Calculated properties

BaMn₂P₂ (I4/mmm, tetragonal) / revTPSS / formation energy -0.8 eV per atom
rutile F₂Ni / revPBE+D3 (remark: D3 may have made this false) / elastic stiffness coefficient c33 192 GPa / elastic stiffness coefficient c44 39.3 GPa / elastic stiffness coefficient c66 89.2 GPa [measured: C33 220.8 GPa (300 K, ultrasonic pulse superposition), C44 46.5 GPa (300 K, ultrasonic pulse superposition), C66 99.4 GPa (300 K, ultrasonic pulse superposition)]
ClNa / optB88-vdW (remark: without LO-TO splitting) / ω_max(Γ) 175 1/cm [measured: ClNa (Fm-3m): highest zone-centre phonon 164 cm⁻¹ (film, far-infrared transmission)]
tetragonal BMn₂ (I4/mcm, tetragonal) / r2SCAN+D4 / total magnetic moment per atom 0.0 Bohr magnetons per atom
spinel CdCr2Se4 (Fd-3m) / revPBE / longitudinal sound velocity 4.17 km s⁻¹ / vT 2.15 km s⁻¹ / θD 248 K [measured: Debye temperature 360 K (spinel, 90 K)]
fluorite O₂Tb, 4f electrons not frozen in the core / GGA-PBEsol / formation energy -3.2 eV per atom [measured: formation enthalpy -971.4 kJ/mol (powder, solution calorimetry on a series of terbium oxides)]
lacunar spinel GaMo₄S₈ (F4̄3m, cubic) / vdW-DF2 / a 10.098 Å [measured: a = 9.73 Å (single crystal, X-ray diffraction)]
B₆Y (Pm3̄m, cubic) / r²SCAN / cohesive energy 6.34 eV per atom
O₃Sb₂ (Fd3̄m, cubic) / LAK / a 11.491 Å [measured: a = 11.1 Å (diffraction)]
C₂Cr₃ (Pnma, orthorhombic) / revTPSS / total magnetic moment per atom 0.0 Bohr magnetons per atom
iridarsenite (IrAs2) (P21/c) / r2SCAN+D4 / a 6.067 Å / b-axis length 6.078 Å / lattice parameter c 6.169 Å / β 112.95 ° [measured: a = 6.055, b = 6.072, c = 6.159 Å (powder, on the paper's own axes)]
orthorhombic NiSi (Pnma, orthorhombic) / GGA-PBEsol / elastic stiffness coefficient c33 248 GPa / elastic stiffness coefficient c44 117 GPa / elastic stiffness coefficient c66 141 GPa
FeTi (Pm3̄m, cubic) / LAK / Ti spin magnetic moment ms 1.15 Bohr magnetons / Fe spin magnetic moment ms 2.60 Bohr magnetons
InI (Cmcm) / B3LYP (remark: it relaxed far from the starting structure; of the electrons alone, at long wavelengths) / optical index n 1.80 / double refraction 0.532
Cu2CoSnS4 (I-42m), on the r2SCAN structure / CAM-B3LYP / calculated smallest direct gap 4.26 eV
InO₄V-III / HSE06+D3 / calculated smallest direct gap 4.85 eV
tetragonal Cr₅Si₃ / rVV10 / formation energy -0.2 eV per atom [measured: formation enthalpy -50.5 kcal/mol (298 K)]
rutile-type F₂Zn / r2SCAN+rVV10 / highest phonon frequency as q → 0 including the nonanalytic term 530 1/cm
Br₃Mo (Pmmn, orthorhombic) / GGA-PBEsol / a 5.991 Å / b-axis length 11.716 Å / lattice parameter c 6.793 Å [measured: a = 6.06, b = 11.423, c = 6.595 Å (diffraction, on the paper's own axes)]
barite-type O₄SSr / HSEsol / calculated smallest direct gap 8.23 eV
Br₂Ti (P3̄m1, trigonal) / GGA-PBEsol (remark: it relaxed far from the starting structure; in its own antiferromagnetic order) / total magnetic moment per atom 0.0 Bohr magnetons per atom
Lu (P63/mmc) / rev-vdW-DF2 / Lu spin magnetic moment ms 0.00 Bohr magnetons
AlB2-type B₂Mg (P6/mmm, hexagonal) / r2SCAN+D4 (remark: without LO-TO splitting) / ω_max(Γ) 714 1/cm
BaO₁₁V₆ (P6₃/mmc, hexagonal) / vdW-DF3-opt2 / atomic volume 10 A^3/atom